Calculated properties

Formula & Space group & Case & Functional & Average volume per atom [Å^3/atom] & experiment \\
\hline
Cu2SnS3 & Cc & - & PBEsol+D3(BJ) & 19.0 & volume = 20.11 Å³/atom (diffraction) \\
tripotassium arsenide & P6_3/mmc & - & LDA & 34.1 & volume = 36.99 Å³/atom (diffraction) \\
Ge3Si11 & R3m & -0.5% axial strain in the [0001] direction & GGA-PBEsol & 20.5 & - \\
SnCSi2O8 & C2 & - & CHGNet 0.3.0 (machine-learned potential) & 12.8 & - \\
C11b Cr2Al & I4/mmm & +1% uniaxial strain along [110] & RPBE & 12.9 & - \\
HfTa3Si4 & Pmmm & at 20 GPa & GGA-PBEsol & 14.3 & - \\
CuAu-ordered Ga0.5Al0.5N & P-4m2 & - & GGA-PBE & 11.2 & - \\
dinickel germanide & P6_3/mmc & - & GGA-PBEsol & 11.4 & - \\
BaMgF2Cl2 & Cm & - & PET-MAD-S 1.6 (machine-learned potential) & 21.2 & - \\
ordered Hf1.5Zr1.5O & C2 & +2% equibiaxial strain in (001) & SevenNet-l3i5 (machine-learned potential) & 18.3 & - \\
wurtzite magnesium monoxide & - & -1.5% equibiaxial strain in (11-20) & SCAN & 11.5 & unstrained MgO (Fm-3m): volume = 9.35 Å³/atom (300 K, diffraction) \\
VW3MoC4N & Cm & +2.25% uniaxial strain along [100] & GGA-PBEsol & 10.1 & - \\
ordered Hf0.5Zr0.5Se2 & P-4m2 & at 2 GPa & GGA-PBEsol & 22.6 & - \\
β-carborundum & - & - & LDA & 10.1 & volume = 10.35 Å³/atom (diffraction) \\
indium monophosphide & - & -2% equibiaxial strain in (001) & PBE+D4 & 25.1 & unstrained InP (F-43m): volume = 25.27 Å³/atom (diffraction) \\
tristrontium tellurate & R-3 & - & r²SCAN & 15.0 & Sr3TeO6 (P-1): volume = 14.36 Å³/atom (296 K, diffraction) \\
HfZrS3Se & P3m1 & +2.4% biaxial strain in the (0001) plane & MACE-MPA-0+D3(BJ) (machine-learned potential) & 23.3 & - \\
Pb2ZrSnO6 & P4mm & - & MACE-MPA-0 (machine-learned potential) & 14.7 & - \\
AgScO2 & I4_1/amd & - & MACE-MPA-0+D3(BJ) (machine-learned potential) & 12.5 & - \\
w-boron nitride & - & -3% equibiaxial strain in (10-10) & PET-OMAD-S (machine-learned potential) & 5.6 & unstrained BN (F-43m): volume = 5.91 Å³/atom (diffraction) \\
ordered InP0.5Sb0.5 & P3m1 & at 3 GPa & GGA-PBE & 29.7 & - \\
ordered Mg0.5Cd0.5Te & P3m1 & - & GGA-PBE & 35.4 & - \\
CsCl-type ruthenium monosilicide & - & - & GGA-PBE & 12.6 & - \\
ordered W0.5Mo0.5Se2 & P-6m2 & - & PBE+D3(BJ) & 19.7 & - \\
Pb2SSe & R-3m & +1% biaxial strain in the (0001) plane & GGA-PBE & 29.3 & - \\
Cr2MnSb3 & P-3m1 & -1% biaxial strain in the (0001) plane & GGA-PBEsol & 18.8 & - \\
CoNi7Al8 & Pmmm & -0.5% equibiaxial strain in (001) & MACE-MPA-0 (machine-learned potential) & 11.9 & - \\
TiSi2 & Fm-3m & - & AM05 & 16.8 & TiSi2 (Fddd): volume = 14.14 Å³/atom (diffraction) \\
YZnPO & R-3m & +1.6% equibiaxial strain in (10-10) & PET-OMAD-S (machine-learned potential) & 16.3 & - \\
Ag2In & Cm & +1.2% biaxial strain in the (001) plane & LDA & 18.1 & - \\
SnPdTe2S2 & P2/m & - & PET-OMat-S (machine-learned potential) & 25.4 & - \\
NaSr2AsCl2 & P-6m2 & - & MACE-MPA-0 (machine-learned potential) & 30.4 & - \\